Q: What does SCAN give for In5AlN3As3 (P3m1)?
A: The density of states N(E) averaged over approximately E_F ± 0.4 eV is 0.092 states/eV per atom.

Q: What does HSE06+D3 give for Al1 Cl6 Y1 (C2)?
A: The length of lattice vector a is 6.442 Å, the b lattice parameter is 11.16 Å, the c is 6.401 Å, the ρ is 2.519 g/cm³, the average nearest-neighbor distance is 2.369 Å and the ∠(a, c) of the conventional cell is 109.7 degrees.

Task: estimate the r2SCAN+rVV10 result for pyrite-type MgO2.
Answer: average volume per atom 9.3 A^3/atom

Task: estimate the r2SCAN meta-GGA result for Ca1 Cd1 O6 Sr1 Te1 (Cm) (in the SrCaMgTeO6 lattice) (remark: without LO-TO splitting).
Answer: highest phonon wavenumber at q = 0 (without LO–TO splitting) 824 1/cm

Q: What does PET-MAD-S 1.6+D3(BJ) (machine-learned potential) give for F6 Na2 Pb1 Zn1 (Fm-3m)?
A: The formation energy is -2.54 eV per atom.

Q: What does r2SCAN+rVV10 give for Cd1 O6 Ta2 (C2/m)?
A: The calculated E_g is 4.31 eV.

Task: estimate the PBEsol+DMFT result for K1 Nb1 S2 (P6_3/mmc).
Answer: largest local d moment surviving at long times in the paramagnet 0.000 μB and largest instantaneous d-shell magnetic moment 1.658 μB

Q: What does DFT (PBEsol) give for Sc2TaZn6 (P6/mmm)?
A: The lowest zone-centre optic mode frequency (negative when imaginary) is 91.48 1/cm.

Q: What does HSE06 hybrid DFT give for Cu1 In2 Zn1 (P6_3/mmc)?
A: The calculated E_g is 0.00 eV.

Q: What does DFT (PBEsol) give for Ge1 O4 Zr1 (Cmmm) ((001) in-plane biaxial strain of -1.5%)?
A: The lowest zone-centre optic mode frequency (negative when imaginary) is 100.8 1/cm, the direction-averaged optical dielectric constant is 4.937 and the n_∞ (orientational average) is 2.222.

Task: estimate the DFT (PBEsol) result for Mg2 O4 Sn1 (Cmc2_1) (5 GPa) (remark: without LO-TO splitting).
Answer: highest phonon wavenumber at q = 0 (without LO–TO splitting) 703 1/cm

Task: estimate the MS-B86bl result for ordered Sc0.4Al0.6N (Imm2).
Answer: calculated E_g 2.96 eV

Q: What does SCAN give for Ag1 Ca1 I1 Te1 (R-3m) (remark: doubtful: it includes the strain energy of another functional's geometry)?
A: The formation energy is -1.22 eV per atom.

Q: What does HSE06 hybrid DFT give for Cd4 Pb1 Se1 Te4 (I4/mmm)?
A: The density of states N(E) averaged over approximately E_F ± 0.2 eV is 0.249 states/eV per atom.

Task: estimate the MACE-MPA-0 (machine-learned potential) result for WNbC2 (Pmm2) (on the lattice of WMoC2).
Answer: lowest zone-centre optic mode frequency (negative when imaginary) 160.6 1/cm

Q: What does PET-OMat-S (machine-learned potential) give for Sr2SSe (R-3m)?
A: The average volume per atom is 29.6 A^3/atom.

Task: estimate the PET-MAD-S 1.6 (machine-learned potential) result for Al1 As1 In1 P1 (Pmm2) (+0.75% strain applied along the [001] axis).
Answer: lowest zone-centre optic mode frequency (negative when imaginary) 50.83 1/cm

Task: estimate the HSE06+D3 result for B1 S1 (Fmm2) (in the BSe lattice).
Answer: calculated E_g 2.56 eV
As measured, B1 S1 (rhombohedral (r-B1 S1), R-3m) has an optical gap of 3.1 eV (powder, absorption onset at 400 nm, p-type, UV-vis absorption).

Q: What does MS1 give for As1 Mg2 P3 Si2 (C2)?
A: The electron band mass is 0.36 m0.

Q: What does r2SCAN meta-GGA give for Hf2 Hg1 Pt2 Zn1 (C2/m)?
A: The average volume per atom is 17.9 A^3/atom.

Q: What does r2SCAN+SOC give for Cd1 P2 Sb2 Zn1 (P1)?
A: The average volume per atom is 24.9 A^3/atom.

Q: What does CAM-B3LYP give for F6 Ge1 Sc1 Tl1 (P312)?
A: The calculated direct band gap is 8.801 eV.

Task: estimate the DFT (PBEsol) result for V3C2 (R-3c) (remark: without LO-TO splitting).
Answer: highest phonon wavenumber at q = 0 (without LO–TO splitting) 730 1/cm

Task: estimate the r2SCAN meta-GGA result for Ti4SiGe3 (Cm).
Answer: mean Si–neighbor distance (9 nearest neighbors) 2.624 Å and mean Ge–neighbor distance (9 nearest neighbors) 2.638 Å

Q: What does DFT (PBEsol) give for In2 Ni1 Pd1 (P4/mmm) (under +2.25% shear between [001] and [100])?
A: The lowest zone-centre optic mode frequency (negative when imaginary) is 46.22 1/cm.

Task: estimate the PET-OMat-S (machine-learned potential) result for Ir1 Ru2 (I4/mmm).
Answer: average volume per atom 14.0 A^3/atom

Task: estimate the WC result for Pd5 V1 (Cmmm).
Answer: net magnetization 0.13 Bohr magnetons per atom

Task: estimate the rVV10 result for S5 Te1 Ti2 W1 (P3m1).
Answer: average volume per atom 20.3 A^3/atom

Task: estimate the HSE06 hybrid DFT result for Ge1 Hf1 Pd1 (P6_3mc).
Answer: calculated E_g 0.00 eV

Q: What does AM05 give for Hf1 N2 S1 Ti1 (I4mm) ((001) in-plane biaxial strain of +1%)?
A: The calculated direct band gap is 0.632 eV.

Task: estimate the r2SCAN+D3(BJ)-ATM result for Ca1 F6 Si1 (R-3) (remark: doubtful).
Answer: hole conductivity effective mass (directional harmonic mean) 7.845 m0

Task: estimate the HSE06+D3 result for Se2 Si1 (Ibam) (4 GPa) (remark: without LO-TO splitting).
Answer: highest phonon wavenumber at q = 0 (without LO–TO splitting) 531 1/cm
When Se2 Si1 (bulk chain structure of edge-sharing tetrahedra, Ibam) at ambient pressure is measured, the highest zone-centre phonon is 515 cm⁻¹ (Raman).